Computed values

Calculations on CaCu3Os4O12 (space group No. 204) with r2SCAN+U yield a rigidity modulus of 83 GPa and an E-modulus of 223 GPa.

With r2SCAN, we obtain for Cd3MnFe7GaS16 (space group C2) a rigidity modulus of 18 GPa and an E-modulus of 46 GPa.

Calculations on Na8ZnMn2O3F8 (space group No. 156) with r2SCAN+U yield a rigidity modulus of 28 GPa and an E-modulus of 74 GPa.

Calculations on quartz (SiO2) (space group No. 152) with r2SCAN yield a rigidity modulus of 44 GPa and an E-modulus of 96 GPa. Measurements on it find a shear modulus of 44.1 GPa (single crystal, Hill average of measured single-crystal constants) and a Young's modulus of 75.8 GPa (quartz, single crystal, whisker, 2-10 micron).

With r2SCAN, we obtain for TlAgF4 (space group No. 14) a rigidity modulus of 16 GPa and an E-modulus of 44 GPa.

With r2SCAN, we obtain for CuIr3O8 (space group Immm) a rigidity modulus of 88.7 GPa and an E-modulus of 238 GPa.

With r2SCAN, we obtain for Co4Pt (space group No. 87) a rigidity modulus of 85 GPa and an E-modulus of 223 GPa.

Calculations on Cu3AsTe4 (space group No. 215) with r2SCAN+rVV10 yield a rigidity modulus of 18 GPa and an E-modulus of 48 GPa.

With r2SCAN, we obtain for KCo4O8 (space group No. 87) a rigidity modulus of 49 GPa and an E-modulus of 135 GPa.

With PBEsol, we obtain for marcasite-type MnSb2 a rigidity modulus of 57 GPa and an E-modulus of 138 GPa.

Calculations on CsScO2 (space group No. 122) with r2SCAN+rVV10 yield a rigidity modulus of 18 GPa and an E-modulus of 49 GPa.

Calculations on SrTa2H6 (space group Cc) with r2SCAN yield a rigidity modulus of 61 GPa and an E-modulus of 153 GPa.